DFT results

Calculations on Na2Ga2OSe3 in C2 (+1% uniaxial strain along [010]) with PBEsol+D3 yield a theoretical smallest direct gap of 1.906 eV.

With HSE06, we obtain for RbKCaSnO4 in P2/m (-1.5% biaxial strain in the (001) plane) a theoretical smallest direct gap of 3.912 eV.

Calculations on ZrNBr in Pmmn with HSE06+D3(BJ) yield a theoretical smallest direct gap of 2.918 eV.

With HSE06, we obtain for B1 NaF (+3% biaxial strain in the (111) plane, other dimensions held) a theoretical smallest direct gap of 8.234 eV. In experiments on unstrained NaF (Fm-3m), the band gap is 11.5 eV (approximate value).

With HSE06, we obtain for ZrSnO4 in Cmmm (at 8 GPa) a theoretical smallest direct gap of 4.204 eV.

Calculations on MgSc2GeO6 in R-3 (on the lattice of MgY2GeO6) with ωB97X yield a theoretical smallest direct gap of 11.38 eV.

With r2SCAN+D4, we obtain for Al4PAs2Sb in R3m a theoretical smallest direct gap of 1.204 eV.

Calculations on Cd2Be2S3Se in R3m (-1% uniaxial strain along [1-100]) with sX-LDA yield a theoretical smallest direct gap of 2.173 eV.

Calculations on kesterite Ag2ZnSnTe4 (+2.25% biaxial strain in the (001) plane) with evGW0@r2SCAN yield a theoretical smallest direct gap of 0.771 eV.

With HSE06, we obtain for YAgSe2 in P3m1 a theoretical smallest direct gap of 2.665 eV.

With DD-r2SCANH, we obtain for Sn2ZrSiO6 in R3 a theoretical smallest direct gap of 4.711 eV.

With HSE06@PBE, we obtain for RbAuSe in Cmcm (on the lattice of CsAuSe) a theoretical smallest direct gap of 2.762 eV.

With PBEsol, we obtain for La2Br4ICl in Amm2 (at 1 GPa) a theoretical smallest direct gap of 2.265 eV.

With sX-LDA, we obtain for SnBr2 in C2/m (at 8 GPa) a theoretical smallest direct gap of 1.779 eV. When SnBr2 (Pnma) at ambient pressure is measured, the band gap is 3.4 eV (powder, 300 K, diffuse reflectance).

Calculations on GaAl3N4 in R3m (+2% biaxial strain in the (0001) plane, other dimensions held) with RS-DDH yield a theoretical smallest direct gap of 4.671 eV. Experimentally, Al0.75Ga0.25N (alloy, wurtzite, P63mc) has a band gap of 5.25 eV (film, 300 K, deep-UV photoluminescence).

With sX-LDA, we obtain for hexagonal CdTe (-1% uniaxial strain along [0001]) a theoretical smallest direct gap of 1.399 eV, an energy relative to the unstrained cell of 0.715 meV/atom and a uniaxial stress, positive in tension of -0.566 GPa. Experimentally, CdTe (P63mc) has a band gap of 1.47 eV (film, UV-Vis absorption).